Simulation summary

| compound | symmetry | case | theory | remark | result | lab value |
|---|---|---|---|---|---|---|
| AlIrNbTi | F4̄3m, #216 | - | r2SCAN+SOC | not the ground state | density of states within about 0.2 eV of the Fermi level 0.326 states/eV per atom; largest spin moment on one atom 1.567 μB; largest orbital moment on one atom, in size 0.022 μB | - |
| Cd2SSe | R3m | -3% biaxial strain in the (0001) plane | Stillinger-Weber (force field) | - | volume 25.1 Å³/atom | - |
| CaMgSe₂ | P4/mmm, #123 | biaxially strained by -0.5% in the (100) plane | PET-OMAD-S+D3(BJ) (machine-learned potential) | - | energy relative to the unstrained cell 0.437 meV/atom; mean in-plane stress, positive in tension -0.650 GPa | - |
| LaSiTa | P4/nmm, #129 | - | LAK | - | energy of formation -0.55 eV/atom | - |
| CdIn₂N₄Si | I4̄2m, #121 | under 15 GPa pressure | r2SCAN | - | lowest optical phonon at the zone centre (negative if imaginary) 119.1 cm⁻¹ | - |
| gallium oxide | R3̄, #148 | - | r2SCAN+D3(BJ)-ATM | without LO-TO splitting | top optical phonon 696 cm-1 | Ga2O3 (C2/m): highest zone-centre phonon = 767 cm⁻¹ (at room temperature, by Raman scattering, on a single crystal) |
| Rb4Se3S | P3m1 | - | rev-vdW-DF2 | - | computed band gap 1.00 eV | - |
| PtRuW₂ | P4/mmm, #123 | - | PBEsol | - | elastic constant C13 227.2 GPa; elastic constant C33 554.4 GPa; elastic constant C44 225.3 GPa; Poisson's ratio (Hill average) 0.269; longitudinal speed of sound in a polycrystal 5.576 km/s; transverse speed of sound in a polycrystal 3.135 km/s | - |
| HfPt2 | I4/mmm | - | HSE06 | without LO-TO splitting | top optical phonon 157 cm-1 | - |
| LaOSe₂Te | P4/nmm, #129 | - | HSE06 | - | energy of formation -1.64 eV/atom | - |
| MgNi₂Si₂Y | P3̄m1, #164 | - | PBEsol | - | phonon-limited resistivity at 300 K 21.4 μΩ cm | - |
| antiperovskite AlCTi₃ | - | - | PET-OMAD-S (machine-learned potential) | - | energy of formation -0.64 eV/atom | - |